Compound; Symmetry; Case; Method; Remark; Result; expt.
orthorhombic Ga5AlN6; C222; neutral N_i defect, 24-atom cell, from the pure elements; vdW-DF; doubtful: it includes the strain energy of another functional's geometry; E_f 5.4 eV; -
tetragonal V2Sn(100) surface; I4/mmm; 6.5 Å film; DFT (LDA); -; work function φ 4.1 eV; -
delafossite PdCoO2; R-3m; Ti_Co defect, 1 in 7; DFT-r2SCAN; -; substitution energy -4.5 eV; -
orthorhombic MgZnRhO4; Imma; -; r2SCAN+rVV10; -; "electronic density of states near the Fermi level (within about 0.4 eV) 0.336 states/eV per atom; spin polarization near the Fermi level -68.22 %; highest spin magnetic moment among all atomic sites 0.556 Bohr magnetons"; -
La3NiSi3; Imm2; (010) surface, 10.8 Å film; DFT-r2SCAN; -; surface energy γ 1.4 J/m²; -
monoclinic ordered Al0.75Ga0.25Se0.5S0.5; Cm; -; SCAN+rVV10; -; formation energy -0.8 eV/atom; -
nickel monosilicide; -; (001) surface slab, about 8 Å thick; vdW-DF-cx; -; work function φ 4.5 eV; -
tetragonal LaIrAl3(100) surface; I4mm; 10.7 Å film; r2SCAN+D3(BJ); -; electronic density of states near the Fermi level (within about 0.2 eV) 0.674 states/eV per atom; -
orthorhombic ScZrTiNbC4; Imma; -; DFT-HSE06; -; "electronic density of states near the Fermi level (within about 0.4 eV) 0.125 states/eV per atom; ScZr2NbC4–ScTi2NbC4 mixing energy (Imma endmembers as reference) 42.84 meV atom⁻¹"; -
tetragonal MgPt2Ga; P4/mmm; neutral V_Pt defect, 32-atom cell; DFT-r2SCAN; -; "mean outward displacement of first-shell atoms from the defect site -0.032 Å; maximum atomic displacement in the host lattice 0.115 Å"; -
rock-salt tantalum monocarbide; -; -; PET-OMAD-S (machine-learned potential); -; cell volume per atom 11 Å³ per atom; volume = 11.04 Å³/atom (diffraction)
hexagonal ScTiNi(10-10) surface; P-62m; 3.6 Å film; DFT-r2SCAN; -; "electronic density of states near the Fermi level (within about 0.2 eV) 0.903 states/eV per atom; spin polarization near the Fermi level 9.81 %; highest spin magnetic moment among all atomic sites 1.071 Bohr magnetons"; -
zinc-blende BeSe; F-43m; Au substituting for Be, 1 in 27; DFT-r2SCAN; -; substitution energy 3.3 eV; -
Cd15BiSe16; I-43m; -; DFT (LDA); -; "calculated max. energy gap near E_F 0.722 eV; calculated energy gap between occupied and unoccupied states 0.000 eV"; -
KH2N; P21212; rubidium incorporated on the potassium sublattice, 1 in 16; DFT-r2SCAN; doubtful: the cells may differ in a second way, such as a distortion that only some of them made, so their differences needn't come from the stated change; "calculated max. energy gap near E_F 2.945 eV; calculated energy gap between occupied and unoccupied states 2.945 eV"; -
tetragonal La8Sb5Te; I-4; Pb_Sb defect (site 2 of 2), 1 in 10; r2SCAN+SOC; doubtful: it includes the strain energy of another functional's geometry; substitution energy 1.1 eV; -